rev-vdW-DF2 run on clinopyroxene MgGeO3 (space group C2/c) finished: calculated direct gap E_g,dir = 2.517 eV; vs lab value: MgGeO3 (Pbca): optical gap = 5.68 eV (polycrystal, 295 K, diffuse reflectance)
r²SCAN run on LaRu2As2 (space group I4/mmm) finished: DOS within ~0.2 eV of E_F = 0.486 states/eV per atom
PET-OMat-S (machine-learned potential) run on Pd3Ag3Sn2 (space group Pmm2) finished: lowest optical phonon frequency at Γ (imaginary shown as negative) = 51.70 cm⁻¹
PBEsol run on Cu2Sb-type MnAlGe finished: average volume per atom = 14.5 Å3/atom; vs lab value: volume = 15.15 Å³/atom (diffraction)
PET-OMat-S (machine-learned potential) run on MgCd2P2 (space group P-3m1), at 6 GPa finished: average volume per atom = 19.3 Å3/atom
HSE06 run on ordered InSe0.75S0.25 (space group P3m1) finished: calculated VBM–CBM gap = 1.18 eV
PBE run on ZrFe6Ga6 (space group Immm) finished: average volume per atom = 13.9 Å3/atom
PBE run on LiMg2 (space group P63/mmc), -1% uniaxial strain parallel to [0001] finished: E_strain = 0.515 meV/atom, tension-positive uniaxial stress = -0.606 GPa
PBEsol run on YGaN2 (space group P4/mmm) finished: average volume per atom = 12.4 Å3/atom
PBE run on Ba2TiTaO6 (space group P4/mmm) (remark: doubtful: it includes the strain energy of another functional's geometry) finished: formation energy = -3.04 eV per atom
LDA run on HfZr3O8 (space group C222), +3% biaxial strain in the (100) plane finished: longest Zr bond length in the first coordination shell = 2.166 Å, lattice strain Δd/d_0 of the (100) planes = -3.926 %
r2SCAN+D3(BJ) run on BeZn2SSe2 (space group P3m1) finished: calculated VBM–CBM gap = 2.53 eV
PET-MAD-S 1.6 (machine-learned potential) run on Hf5SiN8 (space group R-3m) finished: average volume per atom = 12.3 Å3/atom
LDA run on VWSi4 (space group C2/m), +3% uniaxial strain parallel to [010] finished: DOS within ~0.2 eV of E_F = 0.329 states/eV per atom
PBE run on CoMo3 (space group R-3m) (remark: not the ground state) finished: average volume per atom = 14.7 Å3/atom
rev-vdW-DF2 run on 2H-WSe2 (space group P63/mmc) finished: lowest optical phonon frequency at Γ (imaginary shown as negative) = 22.33 cm⁻¹
PBE run on La2CdGa (space group Amm2) finished: DOS within ~0.2 eV of E_F = 1.040 states/eV per atom, Fermi velocity averaged over the Fermi surface = 2.463 10⁵ m/s
PBE run on TiWO2 (space group P-6) finished: a = 4.829 Å, c lattice constant = 6.602 Å, theoretical density = 9.853 g cm⁻³, ⟨d_NN⟩ = 2.037 Å
PBE run on Sr2HfPbO6 (space group P4/mmm) (remark: doubtful) finished: hole eff. mass (directional harmonic avg.) = 1.358 m0
r²SCAN run on ordered W0.8Mo0.2C (space group Cm), pressure: 10 GPa finished: longest C bond length in the first coordination shell = 2.187 Å, volumetric change = -2.390 %
vdW-DF-C09 run on W2Ta2Se7Te (space group P3m1) finished: DOS within ~0.4 eV of E_F = 0.382 states/eV per atom
WC run on InBSb2 (space group Pmma) finished: DOS within ~0.2 eV of E_F = 0.325 states/eV per atom
PBE run on wurtzite InN (space group P63mc) finished: bulk modulus K = 121 GPa; vs lab value: bulk modulus = 125 GPa (wurtzite, X-ray diffraction)
PBE run on spinel Co3O4 finished: largest on-site spin moment = 2.287 Bohr magnetons; vs lab value: ordered moment = 3.25 μB (for Co, 4.2 K, Co2+ site)
r²SCAN run on MnAg (space group R-3m) (remark: not the ground state) finished: DOS within ~0.2 eV of E_F = 0.331 states/eV per atom, Fermi velocity averaged over the Fermi surface = 7.502 10⁵ m/s, spin polarisation in the vicinity of the Fermi level = -15.53 %, largest on-site spin moment = 3.926 Bohr magnetons
MACE-MPA-0 (machine-learned potential) run on Ir2AlSi2 (space group P-3m1) (remark: without LO-TO splitting) finished: highest optical phonon frequency at Γ = 370 cm⁻¹
PBE+rVV10L run on Cd2WMoO8 (space group P2) finished: average volume per atom = 12.8 Å3/atom
r²SCAN run on TiO2 (space group P3221), at the lattice parameters of GeO2 finished: calculated direct gap E_g,dir = 4.153 eV; vs lab value: unstrained TiO2 (anatase, I41/amd): smallest direct gap = 3.98 eV (experiment quoted from earlier work)
PET-OMat-S+D3(BJ) (machine-learned potential) run on GaAlAsSb (space group R3m), +4.5% shear, axes [0001] and [1-100] (remark: without LO-TO splitting) finished: highest optical phonon frequency at Γ = 361 cm⁻¹
LDA run on Nb2Se3Te (space group P3m1) (remark: doubtful: it includes the strain energy of another functional's geometry) finished: formation energy = -0.76 eV per atom
PBEsol run on YAlO3 perovskite, +2% uniaxial strain parallel to [001] finished: longest Y bond length in the first coordination shell = 2.586 Å, mean lateral strain ε_lat = -0.570 %
PET-OMat-S (machine-learned potential) run on Y2Sc5InN8 (space group Cmmm), +1.5% shear, axes [010] and [001] finished: E_strain = 1.136 meV/atom, τ_shear = 1.921 GPa